Ca$_{3}$Ir$_{4}$Sn$_{4}$ (I$\bar{4}$2m), substitutional Sb impurity at the Sn site ($\mathrm{Sb_{Sn}}$), 1 out of 12 by rev-vdW-DF2 (remark: doubtful: it includes the strain energy of another functional's geometry) -> substitution energy E$_{sub}$ -0.11 eV
GeLaPd$_{2}$Sb (P4/nmm), (1 1 0) surface plane, film 8.9 angstroms in thickness by HSE12 -> vacuum work function 4.20 eV
NbTa$_{10}$ (C2/m), (0 0 1) surface plane, film 14.2 angstroms in thickness by HSE -> computed E$_{gap}$ 0.00 eV
O$_{8}$SeTe$_{3}$ (Pm) by HSE06+D3 -> V/N 15.4 Å³/atom; vs observed: O8SeTe3 (P-1): volume 14.64 Å³/atom (diffraction)
MgZn2S2Se (Cm), As substituting for S (next to 1 Mg and 3 Zn), 1 in 12 by r²SCAN+D3(BJ) -> net magnetic moment of the simulation cell (spin only) 1 μ_B, largest local magnetic moment (spin contribution) 0.325 μ_B
Au$_{6}$BiIn$_{3}$Sb$_{2}$ (Cm) by SevenNet-l3i5 (machine-learned potential) -> v$_{t}$ (polycrystal) 0.950 km/s, θ$_{D}$ from the mean sound velocity 111.0 K
Pd5S2 (P-1), neutral Pd vacancy (3-fold site), 28-atom cell, S-rich by HSE (remark: doubtful: it includes the strain energy of another functional's geometry) -> E$_{f}$ 0.28 eV
La3Ni4Si2 (C2/m), (010) surface, 8.0 Å film by HSE (remark: doubtful: it includes the strain energy of another functional's geometry) -> surface energy γ 1.39 J m-2
NiS$_{2}$Te (R$\bar{3}$m), (11$\bar{2}$0) surface plane, film 6.8 angstroms in thickness by LDA -> density of electronic states g(E) within roughly 0.2 eV on either side of the Fermi level 0.695 states/eV per atom
Bi$_{2}$InTi$_{5}$ (C2/c), neutral In antisite on the Bi site ($\mathrm{In_{Bi}}$), 32-site supercell by HSE -> density of electronic states g(E) within roughly 0.4 eV on either side of the Fermi level 0.582 states/eV per atom
InN$_{3}$Sc$_{2}$ (Pmmm), neutral Sc monovacancy ($\mathrm{V_{Sc}}$) (site 2 of 3), 48-site supercell by mBEEF (remark: doubtful: the moment doesn't fit the electron count, so bands are partly filled on this k-mesh) -> computed largest energy gap near the Fermi level 1.523 eV, computed gap between the highest occupied and lowest unoccupied levels 0.000 eV
AgBiNi$_{3}$Sn$_{2}$ (Cm), (0 1 0) surface plane, film 4.2 angstroms in thickness by LDA -> vacuum work function 4.66 eV
BaO$_{4}$ (C2/c) by GGA-PBEsol (remark: without LO-TO splitting) -> highest optical phonon frequency at Γ 1214 cm^-1
Zr3Fe2Au (P4/mmm), (101) surface, 5.9 Å film by HSE -> computed E$_{gap}$ 0.00 eV
In2PbBr6 (R3), neutral Cu interstitial, 36-atom cell by LDA -> net magnetic moment of the simulation cell (spin only) 0.937 μ_B, largest local magnetic moment (spin contribution) 0.316 μ_B
YCu7O12 (Im-3), neutral Cu vacancy (6-fold site), 40-atom cell by r²SCAN -> density of electronic states g(E) within roughly 0.4 eV on either side of the Fermi level 0.359 states/eV per atom
As$_{4}$Rh$_{6}$Sr (P$\bar{6}$m2), substitutional Sn impurity at the As site ($\mathrm{Sn_{As}}$) (9-fold site), 1 out of 12 by SevenNet-0 (machine-learned potential) -> substitution energy E$_{sub}$ 0.06 eV
CrIrO$_{8}$Sc$_{2}$ (Cmmm), neutral O monovacancy ($\mathrm{V_{O}}$) (next to 1 Cr and 2 Sc), 24-atom supercell, elemental reference states by HSE (remark: doubtful: it includes the strain energy of another functional's geometry) -> E$_{f}$ 1.14 eV
C15 Co$_{2}$Ti (Fd$\bar{3}$m), substitutional Na impurity at the Ti site ($\mathrm{Na_{Ti}}$), 1 out of 8 by GGA-PBEsol -> density of electronic states g(E) within roughly 0.4 eV on either side of the Fermi level 1.351 states/eV per atom
BaNiSn2 (R-3m), (11-20) surface, 4.3 Å film by GGA-PBEsol -> vacuum work function 3.45 eV
F$_{7}$Na$_{2}$NiV (Imma), neutral Ni monovacancy ($\mathrm{v_{Ni}}$), 44-site supercell by B1WC (remark: not the ground state) -> computed gap between the highest occupied and lowest unoccupied levels 0.493 eV, net magnetic moment of the simulation cell (spin only) 12 μ_B, largest local magnetic moment (spin contribution) 1.759 μ_B
C$_{2}$OSc$_{8}$ (C2/m), (1 1 0) surface plane, film 5.6 angstroms in thickness by SevenNet-0 (machine-learned potential) -> surface energy γ 1.32 J m-2
Zn3SSeTe (Imm2), (100) surface, 4.0 Å film by GGA-PBEsol -> CBM depth below vacuum 3.30 eV
CdO$_{3}$Zn$_{2}$ (Pm), substitutional N impurity at the O site ($\mathrm{N_{O}}$) (site 4 of 6), 4.17% N doping by r²SCAN+D4 -> computed largest energy gap near the Fermi level 0.455 eV, computed gap between the highest occupied and lowest unoccupied levels 0.455 eV